crystal & space group & case & theory & remark & result & experiment \\
\hline
LiPb & #38 & - & DFT-PBEsol & - & volume 23 Å3/atom & LiPb (R-3m): volume = 22.21 Å³/atom (diffraction) \\
anti-CdCl2-type Cs2O & R-3m & at 6 GPa & DFT-r2SCAN & - & volume 27 Å3/atom & Cs2O (R-3m) at ambient pressure: volume = 33.10 Å³/atom (diffraction) \\
ZrTiSe4 & P2/m & -0.5% biaxial strain in the (100) plane & DFT-r2SCAN & - & mean density of states in a window of roughly ±0.2 eV centred on E_F 0.141 states/eV per atom & - \\
Mg2GeSe6S & - & sheet & vdW-DF & - & directionally averaged hole effective mass (harmonic mean) 0.654 m_0 & - \\
NbOCl3 & P-421m & - & r2SCAN+D3(BJ) & - & computed smallest valence-to-conduction band gap at the same k-point 3.242 eV & - \\
CaMnF4 & #140 & - & SevenNet-l3i5 (machine-learned potential) & - & volume 13 Å3/atom & - \\
Al2CTe & #160 & - & DFT-PBEsol & - & elastic stiffness c44 20.52 GPa & - \\
Sb2Te3 & - & sheet, -0.8% uniaxial strain along a shortest lattice vector & DFT-PBE & - & E_strained − E_unstrained 0.379 meV/atom; in-plane uniaxial stress (+ tensile, − compressive) -0.454 N/m & - \\
L12 FeNi3 & #221 & - & PET-OMat-S (machine-learned potential) & - & volume 11 Å3/atom & volume = 11.14 Å³/atom (diffraction) \\
Pb2BiTaO6 & #38 & - & DFT-PBEsol & - & volume 17 Å3/atom & - \\
WTi2ZrN4 & #10 & - & PET-OMat-S (machine-learned potential) & - & compression modulus 276 GPa & - \\
Hg3SeTe2 & #21 & - & PET-OMat-S (machine-learned potential) & - & volume 31 Å3/atom & - \\
Co3Au & #221 & +4.5% uniaxial strain along [111], other dimensions held & EAM (force field) & - & E_strained − E_unstrained 20.60 meV/atom; longitudinal stress in uniaxial tension (+) or compression (−) 11.20 GPa & - \\
ordered AlSb0.25As0.75 & #215 & - & PBEsol0 & - & computed band gap 2.0 eV & - \\
HfTaNb2N4 & #156 & - & DFT-r2SCAN & - & mean density of states in a window of roughly ±0.2 eV centred on E_F 0.190 states/eV per atom & - \\
ScY2N3 & #164 & - & DFT-PBEsol & doubtful & elastic stiffness c44 137.4 GPa; Poisson's ratio from the Hill-averaged bulk and shear moduli 0.203; polycrystalline longitudinal sound velocity 8.077 km/s; shear sound speed (polycrystalline) 4.931 km/s; θ_D from the mean sound velocity 685.1 K & - \\
RbCdF3 & #221 & - & DFT-PBE & - & ε(0) 16 & - \\
AgCuSn2 & #51 & - & SevenNet-l3i5 (machine-learned potential) & - & volume 22 Å3/atom & - \\
MgZn2S3 & P3m1 & - & SevenNet-l3i5 (machine-learned potential) & - & volume 21 Å3/atom & - \\
ZnIn2S4 & I-4 & - & DFT-PBEsol & - & directionally averaged hole effective mass (harmonic mean) 0.383 m_0; isotropic shear modulus μ (Hill approximation) 20.05 GPa; E_Hill 50.82 GPa; elastic stiffness c11 50.61 GPa; elastic stiffness c12 31.62 GPa & - \\
RuNbN2 & #123 & - & DFT (LDA) & - & mean density of states in a window of roughly ±0.2 eV centred on E_F 0.559 states/eV per atom; mean Fermi speed 3.936 10⁵ m/s & - \\
ordered GaSe0.75S0.25 & #160 & +1.6% biaxial strain in the (0001) plane & PBE+D3(BJ) & - & volume 24 Å3/atom & - \\
ThCoPb & P-62m & - & DFT-r2SCAN & - & E_f -0.2 eV per atom & - \\
HgZn5S4Se2 & #8 & - & DFT-PBE & - & electron band mass 0.12 m_0 & - \\
PbCdTe2 & #166 & - & DFT-HSE06 & doubtful: the gap is so narrow that the bands may be crossed or inverted & computed band gap 0.1 eV & - \\
HfPtSiP & #129 & - & MACE-MPA-0 (machine-learned potential) & - & min. optical phonon freq. at Γ (imag. as negative) -85.60 1/cm & - \\
La3Mn8B6 & #69 & - & DFT-PBE & - & magnetic moment per atom 0.8 Bohr magnetons per atom & - \\
brucite-type H2CoO2 & - & -0.5% biaxial strain in the (0001) plane & r2SCAN+rVV10 & - & lattice parameter a 3.104 Å; unit cell dimension c 4.532 Å; density ρ 4.081 g/cm3; mean nearest-neighbour (NN) spacing 1.191 Å; min. O–1NN distance 0.968 Å; largest O–ligand distance in the first coordination shell 0.968 Å & unstrained H2CoO2 (P-3m1): a = 3.173, c = 4.64 Å (powder, X-ray diffraction); unstrained H2CoO2 (β, C6 type, P-3m1): density = 3.81 g/cm³ \\
NbW6 & #69 & -2% uniaxial strain along [100] & PET-MAD-S 1.6 (machine-learned potential) & - & volume 16 Å3/atom & - \\
rhombohedral LaAlO3 & R-3c & -2% biaxial strain in the (0001) plane & DFT-PBE & - & computed band gap 3.7 eV & unstrained LaAlO3 (perovskite, R-3c): band gap = 5.6 eV \\
ordered Si0.5Ge0.5 & #160 & - & GFN1-xTB (tight binding) & - & volume 23 Å3/atom & - \\
lithium formate monohydrate (LiCH3O3) & - & -1.5% biaxial strain in the (001) plane & PBE+D3(BJ) & doubtful & directionally averaged hole effective mass (harmonic mean) 4.957 m_0 & - \\